DFT results

## WMo3O12 [Pm]
GGA-PBE results
remark: doubtful: it includes the strain energy of another functional's geometry
enthalpy of formation: -1.91 eV per atom

## cubic rubidium triiodoplumbate [#221]
PBE+SOC results
enthalpy of formation: -1.02 eV per atom

## MgCu2ZnO4 [Pmmm]
MACE-MPA-0 (machine-learned potential) results
enthalpy of formation: -1.35 eV per atom

## Bi2NbTaO10 [#6]
r²SCAN results
enthalpy of formation: -1.79 eV per atom

## CsCdI3 [Pm-3m]
MS2 results
enthalpy of formation: -1.10 eV per atom

## Pb2GaY2As [#38]
DFT-LDA results
remark: doubtful: it includes the strain energy of another functional's geometry
enthalpy of formation: -0.55 eV per atom

## YScIn2N4 [Pmm2]
PET-OMat-S (machine-learned potential) results
enthalpy of formation: -0.78 eV per atom

## BiInCo4 [#187]
WC results
remark: doubtful: it includes the strain energy of another functional's geometry
enthalpy of formation: 0.40 eV per atom

## MoZrN2 [#164]
SevenNet-0 (machine-learned potential) results
enthalpy of formation: -0.89 eV per atom

## HgCd2Mg2Te5 [#156]
r2SCAN+D3(BJ) results
remark: doubtful: it includes the strain energy of another functional's geometry
enthalpy of formation: -0.64 eV per atom

## MoTi [#221]
r²SCAN results
enthalpy of formation: -0.01 eV per atom

## VZr2HfS8 [#115]
MACE-MPA-0 (machine-learned potential) results
enthalpy of formation: -1.09 eV per atom

## FeTi2Hf8Ge7 [#162]
GGA-PBE results
enthalpy of formation: -0.61 eV per atom

## TiTaS2Se2 [#187]
r²SCAN results
remark: doubtful: it includes the strain energy of another functional's geometry
enthalpy of formation: -1.14 eV per atom

## indium orthoniobate (InNbO4) [#119]
GGA-PBEsol results
enthalpy of formation: -2.23 eV per atom

## GaZn4MgOs2 [#166]
GGA-PBEsol results
remark: doubtful: it includes the strain energy of another functional's geometry
enthalpy of formation: 0.22 eV per atom

## Zn2SrCO [#156]
SevenNet-l3i5 (machine-learned potential) results
enthalpy of formation: -0.47 eV per atom

## Ga4Al2As5Sb [Pm]
RPBE+D3 results
remark: doubtful: it includes the strain energy of another functional's geometry
enthalpy of formation: -0.34 eV per atom

## BaZrTe3 [P63/mmc]
revPBE results
remark: doubtful: it includes the strain energy of another functional's geometry
enthalpy of formation: -1.25 eV per atom

## Cs2AuCuO2 [C2/m]
GGA-PBEsol results
enthalpy of formation: -0.91 eV per atom

## SnCdGe2O7 [#5]
DFT-LDA results
enthalpy of formation: -1.86 eV per atom

## AlGaNSb [#26]
GGA-PBE results
enthalpy of formation: -0.19 eV per atom

## SnGe5 [I-4m2]
DFT-LDA results
enthalpy of formation: 0.04 eV per atom

## LiLaOS [#129]
PBE+D3(BJ) results
enthalpy of formation: -2.62 eV per atom

## AgY [#63]
PET-MAD-S 1.6 (machine-learned potential) results
enthalpy of formation: -0.32 eV per atom
measured: AgY (Pm-3m): formation enthalpy = -53.6 kJ/mol

## CdK4P2 [#166]
GGA-PBEsol results
enthalpy of formation: -0.34 eV per atom

## Al3GaIn2N6 [#8]
GGA-PBE results
remark: doubtful: it includes the strain energy of another functional's geometry
enthalpy of formation: -0.64 eV per atom

## NiLaSrO4 [#63]
GGA-PBEsol results
remark: doubtful: it includes the strain energy of another functional's geometry
enthalpy of formation: -2.45 eV per atom

## Ga2Co [#123]
PET-OMat-S (machine-learned potential) results
enthalpy of formation: -0.22 eV per atom

## Cs2ZrF4Br2 [P4/mmm]
DFT-LDA results
remark: doubtful: it includes the strain energy of another functional's geometry
enthalpy of formation: -2.68 eV per atom

## In2GaAlSb4 [Cm]
GGA-PBE results
enthalpy of formation: -0.12 eV per atom

## Al6GaAs6Sb [#160]
optB88-vdW results
enthalpy of formation: -0.53 eV per atom